Sc2HfTiAs4 in P2/m / r²SCAN / Sc 3d PDOS per atom integrated over occupied states: 1.9 / occupied Sc 3d band center relative to the Fermi level: -3.08 eV / Hf 5d PDOS per atom integrated over occupied states: 3.0 / Ti 3d PDOS per atom integrated over occupied states: 2.8 / occupied Ti 3d band center relative to the Fermi level: -2.32 eV / As 4s PDOS per atom integrated over occupied states: 1.6
Al₂Te₃ in Cc, No. 9 / r2SCAN+rVV10 / mean Al Bader volume: 8.7 Å^3 / mean Te Bader volume: 47.1 Å^3
CdCl6 in P-1 / r2SCAN + spin-orbit coupling / magnitude of the valence-band spin splitting: 0.00 meV / valence-band spin-splitting constant: 0.00 eV Å / conduction-electron spin splitting: 0.00 meV / spin-splitting parameter α of the conduction band: 0.00 eV Å
C₃₁H₁₆BF₁₃N₂ in P1, No. 1 / r2SCAN+rVV10 / calculated electronic band gap: 1.6 eV
Na2YSbTe4 in P2/m / r2SCAN+rVV10 / energy separation between the two highest valence bands: 0.82 eV
BaCaVF7 in P21/c / r2SCAN+U / electric field gradient Vzz at Ba: 6.97 ×10²¹ V/m² / Ba quadrupolar asymmetry parameter ηQ: 0.37 / size of the Ba NMR quadrupolar coupling CQ: 39.8 MHz / Ba NQR frequency ν_NQR (highest line): 20.3 MHz / electric field gradient Vzz at Ca: 2.53 ×10²¹ V/m² / Ca quadrupolar asymmetry parameter ηQ: 0.37
FePt4ZnGa2 in P4/mmm / r²SCAN / NN Fe–Pt separation: 2.66 Å / NN Pt–Ga separation: 2.66 Å / NN Pt–Zn separation: 2.68 Å
LaScTiIr2 in I-4m2 / r²SCAN / electric field gradient Vzz at La: 4.42 ×10²¹ V/m² / La quadrupolar asymmetry parameter ηQ: 0.00 / size of the La NMR quadrupolar coupling CQ: 22.0 MHz / La NQR frequency ν_NQR (highest line): 4.72 MHz / electric field gradient Vzz at Sc: 2.93 ×10²¹ V/m² / Sc quadrupolar asymmetry parameter ηQ: 0.00
Pu₂NaCs₃Br₉ in P-3m1, No. 164 / r2SCAN+U / Pu 6d partial density of states at the Fermi level per eV per Pu atom: 0.020 / Pu 5f partial density of states at the Fermi level per eV per Pu atom: 3.12 / Br 4p partial density of states at the Fermi level per eV per Br atom: 0.028
Sn₃Pt₂Y₃ in P-62m, No. 189 / r²SCAN / calculated band gap with SOC: 0.00 eV
AuF2 in I4/mcm / r²SCAN / electric field gradient Vzz at F: 20.4 ×10²¹ V/m² / F quadrupolar asymmetry parameter ηQ: 0.30
MnCuAu in I4mm / r²SCAN / NN Mn–Cu separation: 2.64 Å / NN Cu–Au separation: 2.70 Å
In₂AgMg in I4/mmm, No. 139 / r²SCAN / electric field gradient Vzz at Mg: 0.41 ×10²¹ V/m² / Mg quadrupolar asymmetry parameter ηQ: 0.00 / size of the Mg NMR quadrupolar coupling CQ: 1.97 MHz / Mg NQR frequency ν_NQR (highest line): 0.591 MHz
TiNpMnO₆ in P-31c, No. 163 / r2SCAN+U / Js: 0.63 T
W₂TaTi in F-43m, No. 216 / r²SCAN / mean Ti Bader volume: 10.0 Å^3 / mean Ta Bader volume: 16.3 Å^3 / mean W Bader volume: 19.6 Å^3
MgNaF₃ in Pm-3m, No. 221 / r²SCAN / band gap pressure coefficient: 62.7 meV/GPa / calculated hydrostatic deformation potential of the gap (dE_g/dlnV): -4.97 eV / calculated direct-gap volume deformation potential aV: -5.28 eV / bulk modulus (K): 79.2 GPa [measured: MgNaF3 (orthorhombic perovskite, Pnma): bulk modulus = 81 GPa (powder, XRD equation of state)]
Fe4RuAl5 in P4/mmm / r²SCAN / net magnetization: 0.0 μB/atom
GaZr₂Sc in P4/mmm, No. 123 / r²SCAN / relative change in magnetic moment per unit volumetric strain, (dM/M)/(dV/V): 9.54 / bulk modulus (K): 87.4 GPa
PdTeO₄ in P2₁/c, No. 14 / r²SCAN / heat of formation: -0.7 eV atom⁻¹
RuNi₃Ca₂Si₄ in P-4m2, No. 115 / r²SCAN / calculated electronic band gap: 0.0 eV
Ge₃Te₄ in C2/m, No. 12 / r2SCAN+rVV10 / reflectance (λ = 450 nm): 59 % / reflectance (λ = 550 nm): 52 % / reflectance (λ = 633 nm): 48 % / reflectance (λ = 650 nm): 47 %
E-type Yb₂S₃ / r²SCAN / largest sphere-integrated spin magnetisation: 0.73 Bohr magnetons / stabilization energy of the best altermagnetic state over the best competing magnetic state: -83 meV per magnetic atom
EuScB₂O₆ in R-3, No. 148 / r²SCAN / mean Eu Bader volume: 15.3 Å^3 / mean Sc Bader volume: 8.3 Å^3 / mean B Bader volume: 1.6 Å^3 / mean O Bader volume: 14.3 Å^3
Al₄Y₂Sr₆O₁₅ in C2, No. 5 / r2SCAN shifted to the HSE06 gap / n∞: 1.77 / ε∞: 3.13 / optical constant n at 589 nm: 1.79 / birefringence in the long-wavelength limit: 0.020 / Δn(589 nm): 0.021 / Abbe value: 49
PdRhGe₂ in Pmc2₁, No. 26 / r²SCAN / heat of formation: -0.5 eV atom⁻¹
Fr2NaGdCl6 in Fm-3m / r2SCAN+rVV10 / Js: 0.26 T
Sc4AgInAl2 in R-3m / r²SCAN / interband ε2 averaged over 800–2500 nm: 22
RuCoV₆ in Pm-3, No. 200 / r²SCAN / average volume per atom: 13 Å^3/atom
WRb₂F₆ in P-3m1, No. 164 / r2SCAN+U / depth of the other spin channel's band edge below the valence band maximum: 3.78 eV / fully spin-polarised energy range at the bottom of the conduction band: 0.88 eV
Ti2IrB2 in P4/mbm / r²SCAN / plasma frequency ωp: 4.29 eV / √⟨v_F²⟩: 4.31 ×10⁵ m/s / product of electrical resistivity ρ and carrier mean free path λ: 12.1 ×10⁻¹⁶ Ω m² / minimum unscreened plasma frequency: 3.03 eV / maximum plasma frequency: 6.07 eV / product of resistivity and electron mean free path along the most favourable axis: 6.40 ×10⁻¹⁶ Ω m²
Zn₂Ni₃B in C2/m, No. 12 / r²SCAN / reflectance (λ = 450 nm): 46 % / reflectance (λ = 550 nm): 51 % / reflectance (λ = 633 nm): 58 % / reflectance (λ = 650 nm): 58 %
In₂Sr₃As₄ in C2/m, No. 12 / r2SCAN+rVV10 shifted to the HSE06 gap / n∞: 3.09 / ε∞: 9.56 / optical constant n at 589 nm: 3.59 / birefringence in the long-wavelength limit: 0.245 / Δn(589 nm): 0.530 / direct absorption onset at α = 1 μm⁻¹: 1.02 eV